First-principles data

Calculations on TaNb₂Mo₅ (I4/mmm) with r2SCAN+SOC yield an average volume per atom of 16.4 Å³/atom. Calculations on HfVBr₆ (P3̄1m) with optPBE-vdW yield a net magnetization of 0.00 μ_B/atom. With r2SCAN meta-GGA, we obtain for Lu₂CuAl₃ (P3m1) a ρ × λ parallel to the c axis of 49.30 10⁻¹⁶ Ω m². With r2SCAN+SOC, we obtain for CaMgPtGe₂ (I4̄m2) a heat of formation of -0.69 eV/atom. Calculations on LiZn₂AlO₄ (I4̄2m) with RPA@r2SCAN yield a heat of formation of -2.36 eV/atom. Calculations on Mg₄HgSe₂Te₃ (Imm2) with r2SCAN+rVV10 yield a mh* (harmonic average over directions) of 0.472 m_0. Calculations on β-ZrSi (Cmcm) (+3% biaxial strain in the (010) plane) with HISS yield a lowest q = 0 optical phonon frequency ν_opt (minus sign if imaginary) of 141.1 cm-1. Measurements on Rb3CO3F (R-3c) find a volume of 18.92 Å³/atom (diffraction). With SevenNet-0 (machine-learned potential), we obtain for Rb3CO3F (P63/m) an average volume per atom of 20.1 Å³/atom. With r2SCAN meta-GGA, we obtain for KTlSr₂Br₆ (R3) a heat of formation of -2.14 eV/atom. With rSCAN, we obtain for ZrTiLiIn (P4mm) (remark: doubtful: it includes the strain energy of another functional's geometry) a heat of formation of 0.02 eV/atom. Experimentally, unstrained SnO (P4/nmm) has a band gap of 0.7 eV. Calculations on SnO (Pmn2₁) (+1.5% [100]/[010] shear strain) with GLLB-SC yield a theoretical energy band gap of 2.55 eV. With HSE06 hybrid DFT, we obtain for A15 V3Ir (Pm-3n) (+0.75% shear strain between [001] and [110]) a lowest q = 0 optical phonon frequency ν_opt (minus sign if imaginary) of 148.7 cm-1. With HSEsol, we obtain for HgAsAlSeTe3 (P1) a theoretical energy band gap of 1.31 eV. With DFT (PBEsol), we obtain for SrAs₂SeS₃ (P1) (remark: doubtful: it relaxed to a cell whose proportions differ from the given one's by over 8%) an effective mass of electrons of 0.30 m_0. As measured, unstrained GdTaO4 (C2/c) has a saturation moment per atom of 1.147 μB (powder, saturating magnetisation at 2 K and 9 T). With r2SCAN meta-GGA, we obtain for M'-GdTaO₄ (+2% biaxial strain in (001), no Poisson relaxation) a net magnetization of 1.17 μ_B/atom. Calculations on KLi2Cu3P2 (R-3m) with WC (remark: doubtful: it includes the strain energy of another functional's geometry) yield a heat of formation of -0.35 eV/atom.